DFT results

compound; symmetry; system; method; remark; result; measured
Sr2MgBi2; Cmc21, orthorhombic; -; LDA; doubtful: it includes the strain energy of another functional's geometry; energy of formation -0.9 eV/atom; -
ordered GeS0.25Se0.75; P21/m, monoclinic; -; DD-r2SCANH; -; "computed widest gap near the Fermi level 1.455 eV; computed gap between filled and empty levels 1.455 eV"; GeS0.25Se0.75 (alloy, Pnma): band gap = 1.27 eV (nanostructure, diffuse reflectance)
(100) LuCuAs2 surface; P4/nmm, tetragonal; 3.8 Å thick film; HSE03; doubtful: it includes the strain energy of another functional's geometry; surface energy 1.0 J/m2; -
Sn2Ge2SeTe3; R3m; neutral Se-on-Sn antisite (3-fold site), 32-atom cell, from the pure elements; HSE06; doubtful: it includes the strain energy of another functional's geometry; defect formation energy 1.8 eV; -
ordered Sn0.25Ge0.375Si0.375; Amm2, orthorhombic; neutral V_Sn, 32-site supercell, all Δμ = 0 relative to the elemental phases; PBEsol; -; defect formation energy 1.8 eV; -
(100) Rh6CoPt2 surface; C2/m, monoclinic; 16.2 Å thick film; PBEsol; -; computed band gap 0.0 eV; -
BaAuZn2Ge; I4mm, tetragonal; Cd_Au, substituted fraction x = 1/5; PBEsol+D3(BJ); -; density of states within about 0.4 eV of the Fermi level 0.389 states/eV per atom; -
Ba2PtGa; R3m, rhombohedral; -; PET-OMAD-S (machine-learned potential); -; lowest optical phonon at the zone centre (negative if imaginary) 47.78 cm⁻¹; -
Pd5AgSn3; P63/mcm, hexagonal; -; r2SCAN+SOC; -; density of states within about 0.4 eV of the Fermi level 0.329 states/eV per atom; -
FeCo4Al3; P4/mmm, tetragonal; neutral V_Fe, supercell of 32 atoms; PBEsol; -; "density of states within about 0.4 eV of the Fermi level 0.591 states/eV per atom; spin polarisation near the Fermi level -5.60 %; net spin moment of the cell 14.21 μB; largest spin moment on one atom 2.804 μB"; -
YAu6Al; C2/m, monoclinic; neutral V_Y, supercell of 32 atoms; PBEsol; -; density of states within about 0.4 eV of the Fermi level 0.316 states/eV per atom; -
VPt3S2Se6; Pm; sheet, 2 layers; rVV10; -; cleavage energy 0.5 J/m2; -
Hf2PdAu3; P4mm, tetragonal; -; MACE-MPA-0 (machine-learned potential); -; volume 18 Å³/atom; -
delafossite AgAlO2; R-3m, rhombohedral; Ga_Al, substituted fraction x = 1/7; evGW0@r2SCAN; -; "computed widest gap near the Fermi level 2.920 eV; computed gap between filled and empty levels 2.920 eV"; undoped AgAlO2 (R-3m): optical gap = 3.6 eV (powder, diffuse reflectance)
delafossite CuAlO2; R-3m, rhombohedral; Se_Al, substituted fraction x = 1/7; HSE06; -; "computed widest gap near the Fermi level 1.941 eV; computed gap between filled and empty levels 1.941 eV; net spin moment of the cell 1 μB; largest spin moment on one atom 0.428 μB"; -
AgCrTiS4; P2/m, monoclinic; Mg_Ag (site 1 of 2), substituted fraction x = 1/4; mBEEF; doubtful: it includes the strain energy of another functional's geometry; substitution energy -2.5 eV; -